Simulation summary

Within PBE, CdSnP2 (R3m) is found to have a calculated band gap of 0.0 eV. Experiment gives CdSnP2 (chalcopyrite, I-42d) a band gap of 1.17 eV (298 K, direct).
The (0001) surface of ZnAg3 (P63/mmc) (11.6 Å film) was studied in PBEsol+D3(BJ), where its calculated band gap equals 0.0 eV.
Within LDA, the (100) surface of YTiGe (P4/nmm) (4.0 Å film) is found to have a calculated band gap of 0.0 eV.
Within HSE06@PBE, the (11-20) surface of Zn2SSe (P3m1) (3.9 Å film) is found to have a calculated band gap of 4.0 eV.
cadmium metavanadate (CdV2O6) (C2/m, #12) was studied in HSE06, where its calculated band gap equals 4.1 eV.
Within HSE06, KNaPbPN (Pmm2, #25) is found to have a calculated band gap of 0.0 eV.
Within HSEsol, Y2Sc4AlGaN8 (P1, #1) is found to have a calculated band gap of 1.5 eV.
The (100) surface of Te8Se (C2) (3.7 Å film) was studied in HSE06@PBE, where its calculated band gap equals 1.6 eV.
Within HSE03, Cd2HgZn2S5(11-20) (R3m, #160) (8.0-Å-thick slab) is found to have a calculated band gap of 2.4 eV.
Within r²SCAN+rVV10, epsilon-InSe (P-6m2) is found to have a calculated band gap of 0.7 eV. Measurements on it find a band gap of 1.31 eV (4 K, near-band-edge photoluminescence peak).
Within r²SCANh, silicon dioxide (SiO2) (P6_322, #182) is found to have a calculated band gap of 6.9 eV. In experiments on SiO2 (amorphous, fused silica), the band gap is 9.0 eV (298 K).
Mn2CdSi(110) (P4/mmm, #123) (7.7-Å-thick slab) was studied in LDA, where its calculated band gap equals 0.0 eV.
The (11-20) surface of TaNb2N3 (P-6m2) (4.4 Å film) was studied in PBEsol, where its calculated band gap equals 0.0 eV.
Within PBEsol, TaVN2(11-20) (P-6m2, #187) (8.6-Å-thick slab) is found to have a calculated band gap of 0.0 eV.
A free-standing 2D crystal of MoSeTe (P-3m1, #164) (layer count 2) was studied in GLLB-SC, where its calculated band gap equals 1.6 eV.
Within HSE06, Ni2SbPS6 (P31m, #157) is found to have a calculated band gap of 0.0 eV.
In3PAs2(100) (I-4m2, #119) (4.3-Å-thick slab) was studied in HSE06, where its calculated band gap equals 2.2 eV. In the lab, bulk In3PAs2 (alloy, F-43m) shows a band gap of 0.7 eV (0 K, transmission edge and photoluminescence).
RuRhAgAl (F-43m, #216) was studied in r2SCAN, where its calculated band gap equals 0.0 eV.
Within optB86b-vdW, W2MoS3Se3 (Cm, #8) is found to have a calculated band gap of 0.9 eV.
Within HSE06, antimony(III) selenide (Sb2Se3) (Pnma, #62) is found to have a calculated band gap of 1.2 eV. When Sb2Se3 (Pnma) is measured, the band gap is 1.2 eV (orthorhombic, 0 K, approximate).
Within HSEsol, CdPbSSe (I-4m2, #119) is found to have a calculated band gap of 0.6 eV.
Within HSE06@PBE, SiS2 (P42/nmc) is found to have a calculated band gap of 2.6 eV.
Within revPBE+D3(BJ), Al5PSbAs3 (Cm) is found to have a calculated band gap of 0.8 eV.
Within PBE, BZO (BaZrO3) (Imma, #74) is found to have a calculated band gap of 3.2 eV. In experiments on BaZrO3 (cubic perovskite, Pm-3m), the band gap is 5.3 eV.
tetragonal lithium indium oxide was studied in HSE06@PBE, where its calculated band gap equals 3.1 eV. Experimentally, LiInO2 (I41/amd) has an optical gap of 4.0 eV (from a Tauc plot, at an unstated temperature, by diffuse reflectance, on a powder).
Within rev-vdW-DF2, delta-titanium mononitride(001) (4.2-Å-thick slab) is found to have a calculated band gap of 0.0 eV. In experiments on bulk TiN (rock-salt (B1), Fm-3m), the band gap is 0 eV (a metal, no gap).
Within PBEsol, CoPtNi2Si4(100) (P2_1/m, #11) (7.7-Å-thick slab) is found to have a calculated band gap of 0.0 eV.
The (10-10) surface of cadmium(II) sulfide (CdS) (P6_3mc, #186) (3.6-Å-thick slab) was studied in HSE06, where its calculated band gap equals 2.9 eV. Experiment gives bulk CdS (hexagonal (greenockite)) a band gap of 2.42 eV (direct).
anatase-type zirconium oxide(110) (I4_1/amd, #141) (4.2-Å-thick slab) was studied in PBE, where its calculated band gap equals 2.6 eV. As measured, bulk ZrO2 (phase not stated) has a band gap of 5.8 eV.
Within PBE, HfNiGe (F-43m, #216) is found to have a calculated band gap of 0.6 eV.
Within HSE06@PBE, the (010) surface of Ta2O5 (Pmmn) (13.0 Å film) is found to have a calculated band gap of 2.9 eV. In the lab, Ta2O5 (phase not stated) shows a band gap of 4.0 eV (n-type).
ThPd2Si2(100) (I4/mmm, #139) (4.2-Å-thick slab) was studied in PBEsol, where its calculated band gap equals 0.0 eV.